* HfSiC2 (space group R3m): revTPSS calculated largest energy gap near the Fermi level 1.214 eV, calculated highest occupied to lowest unoccupied eigenvalue gap 1.214 eV
* ordered W₀.₅Mo₀.₅Te₂ (space group No. 187), Nb substitutional on W (Nb_{W}), 1 in 4: PBEsol0 (remark: doubtful: the moment doesn't fit the electron count, so bands are partly filled on this k-mesh) calculated largest energy gap near the Fermi level 0.838 eV, calculated highest occupied to lowest unoccupied eigenvalue gap 0.000 eV, total magnetic moment per cell 0.500 μ_B, max. atomic spin moment ms 0.101 μ_B
* C (space group Fd-3m), Si substituting for C, 1 in 54: HSE06@PBE calculated largest energy gap near the Fermi level 4.896 eV, calculated highest occupied to lowest unoccupied eigenvalue gap 4.896 eV [expt.: undoped C (diamond, Fd-3m): band gap = 5.48 eV (298 K)]
* MgPbSSe (space group No. 160): rSCAN calculated largest energy gap near the Fermi level 1.130 eV, calculated highest occupied to lowest unoccupied eigenvalue gap 1.130 eV
* ZnGeN2 (space group R-3m), neutral O interstitial, 28-atom cell: mBJ calculated largest energy gap near the Fermi level 2.803 eV, calculated highest occupied to lowest unoccupied eigenvalue gap 2.803 eV [expt.: undoped ZnGeN2 (beta-NaFeO2-type orthorhombic, Pna21): band gap = 3.4 eV (powder, UV-vis diffuse reflectance)]
* HgZn3S4 (space group P3m1): GGA-PBEsol calculated largest energy gap near the Fermi level 0.702 eV, calculated highest occupied to lowest unoccupied eigenvalue gap 0.702 eV
* ordered In₀.₅Ga₀.₅P (space group No. 31), under -2.25% of biaxial strain in the (001) plane: HSE06 hybrid DFT calculated largest energy gap near the Fermi level 1.716 eV, calculated highest occupied to lowest unoccupied eigenvalue gap 1.716 eV [expt.: unstrained In0.5Ga0.5P (alloy, F-43m): band gap = 1.85 eV (direct)]
* ordered W₀.₅Mo₀.₅S₂ (space group No. 187), neutral Mo on the W site (Mo_{W}), 24-atom cell: DFT-LDA calculated largest energy gap near the Fermi level 0.744 eV, calculated highest occupied to lowest unoccupied eigenvalue gap 0.744 eV [expt.: undoped W0.5Mo0.5S2 (alloy, P63/mmc): band gap = 1.4 eV (photoluminescence at ambient conditions)]
* CdS (space group No. 119), Hg substitutional on Cd (Hg_{Cd}), under +2% of biaxial strain in the (001) plane, 1 in 16: revPBE calculated largest energy gap near the Fermi level 0.953 eV, calculated highest occupied to lowest unoccupied eigenvalue gap 0.953 eV [expt.: undoped CdS (phase not stated): band gap = 2.43 eV (298 K, direct, bulk value)]
* ZrSnS₃Se (space group No. 156): PBE+D3(BJ) calculated largest energy gap near the Fermi level 0.437 eV, calculated highest occupied to lowest unoccupied eigenvalue gap 0.437 eV
* InTeI, Sb substitutional on Te (Sb_{Te}) in a sheet, 25% Sb: DFT-LDA calculated largest energy gap near the Fermi level 1.398 eV, calculated highest occupied to lowest unoccupied eigenvalue gap 0.000 eV
* 4H-ZnS: HSE06@PBE calculated largest energy gap near the Fermi level 3.443 eV, calculated highest occupied to lowest unoccupied eigenvalue gap 3.443 eV [expt.: band gap = 3.85 eV (4H)]
* theta-Al2O3 (space group C2/m), Ga substituting for Al (4-fold site), 1 in 16: GGA-PBE calculated largest energy gap near the Fermi level 4.192 eV, calculated highest occupied to lowest unoccupied eigenvalue gap 4.192 eV [expt.: undoped Al2O3 (θ, C2/m): band gap = 7.4 eV]
* MgZn2S3 (space group P3m1): HSE06@PBE calculated largest energy gap near the Fermi level 3.538 eV, calculated highest occupied to lowest unoccupied eigenvalue gap 3.538 eV
* ZnGaPS (space group R3m), Se substituting for S, 1 in 7: vdW-DF2 calculated largest energy gap near the Fermi level 1.926 eV, calculated highest occupied to lowest unoccupied eigenvalue gap 1.926 eV
* ordered LiTa₀.₅Nb₀.₅O₃ (space group No. 146), neutral O vacancy defect (Vac_{O}) (site 2 of 2), 40-atom cell: HSE06@PBE calculated largest energy gap near the Fermi level 4.115 eV, calculated highest occupied to lowest unoccupied eigenvalue gap 1.072 eV
* Zn₃SeTe₂ (space group No. 119), I substitutional on Te (I_{Te}), 1 in 10: GGA-PBEsol calculated largest energy gap near the Fermi level 0.982 eV, calculated highest occupied to lowest unoccupied eigenvalue gap 0.000 eV
* ZnSiO₃ (space group No. 155): GGA-PBEsol calculated largest energy gap near the Fermi level 3.265 eV, calculated highest occupied to lowest unoccupied eigenvalue gap 3.265 eV
* LiAg₃I₄ (space group No. 215), Zn substitutional on Li (Zn_{Li}), 1 in 4: HSE03 calculated largest energy gap near the Fermi level 2.102 eV, calculated highest occupied to lowest unoccupied eigenvalue gap 0.000 eV, max. atomic spin moment ms 0.210 μ_B
* rutile SnO2 (space group P42/mnm), N substituting for O, 1 in 16: DFT-LDA calculated largest energy gap near the Fermi level 0.709 eV, calculated highest occupied to lowest unoccupied eigenvalue gap 0.709 eV [expt.: SnO2 (P42/mnm): band gap = 3.6 eV (n-type)]
* B1 MgO: AM05 calculated largest energy gap near the Fermi level 4.395 eV, calculated highest occupied to lowest unoccupied eigenvalue gap 4.395 eV [expt.: band gap = 7.67 eV (ground-state structure, not zinc-blende; at Γ)]
* Ge₃As₄ (space group No. 215), neutral Ge vacancy defect (Vac_{Ge}), 28-atom cell: GGA-PBE calculated largest energy gap near the Fermi level 0.325 eV, calculated highest occupied to lowest unoccupied eigenvalue gap 0.325 eV
* 2H-MoSe₂: r²SCAN+rVV10 calculated largest energy gap near the Fermi level 0.978 eV, calculated highest occupied to lowest unoccupied eigenvalue gap 0.978 eV [expt.: band gap = 1.1 eV (2H, indirect)]
* ordered Li₀.₅Na₀.₅AgO (space group No. 15): HSE06@PBE calculated largest energy gap near the Fermi level 2.083 eV, calculated highest occupied to lowest unoccupied eigenvalue gap 2.083 eV
* ordered Ge₀.₃₇₅Si₀.₆₂₅ (space group No. 156): DFT-LDA calculated largest energy gap near the Fermi level 0.337 eV, calculated highest occupied to lowest unoccupied eigenvalue gap 0.337 eV
* ordered Ga₀.₅Al₀.₅N (space group No. 123), under +0.8% of biaxial strain in the (001) plane: PBE0 calculated largest energy gap near the Fermi level 3.200 eV, calculated highest occupied to lowest unoccupied eigenvalue gap 3.200 eV
* wurtzite AlAs (space group P63mc): PBE0 calculated largest energy gap near the Fermi level 3.336 eV, calculated highest occupied to lowest unoccupied eigenvalue gap 3.336 eV [expt.: AlAs (F-43m): band gap = 2.2 eV (0 K)]
* PtSnS (space group No. 198): rSCAN calculated largest energy gap near the Fermi level 0.850 eV, calculated highest occupied to lowest unoccupied eigenvalue gap 0.850 eV
* Mg3Zn4S6Se (space group P1), neutral Mg vacancy (site 2 of 3), 28-atom cell: HSE06 hybrid DFT (remark: doubtful: the moment doesn't fit the electron count, so bands are partly filled on this k-mesh) calculated largest energy gap near the Fermi level 2.951 eV, calculated highest occupied to lowest unoccupied eigenvalue gap 0.000 eV, total magnetic moment per cell 1.5 μ_B, max. atomic spin moment ms 0.248 μ_B
* MgSiN₂ (space group No. 160): HSEsol calculated largest energy gap near the Fermi level 2.811 eV, calculated highest occupied to lowest unoccupied eigenvalue gap 2.811 eV [expt.: MgSiN2 (wurtzite-type superstructure, orthorhombic, Pna21): band gap = 5.6 eV (powder, X-ray absorption and emission spectroscopy)]
* AlPO4 (space group I-4), under -1.5% of biaxial strain in the (001) plane: mBJ calculated largest energy gap near the Fermi level 9.250 eV, calculated highest occupied to lowest unoccupied eigenvalue gap 9.250 eV [expt.: unstrained AlPO4 (phase not stated): optical gap = 8.1 eV]
* GaAl₂As₃ (space group No. 156), In substitutional on Ga (In_{Ga}) (site 2 of 2), 1 in 8: DFT-LDA calculated largest energy gap near the Fermi level 0.659 eV, calculated highest occupied to lowest unoccupied eigenvalue gap 0.659 eV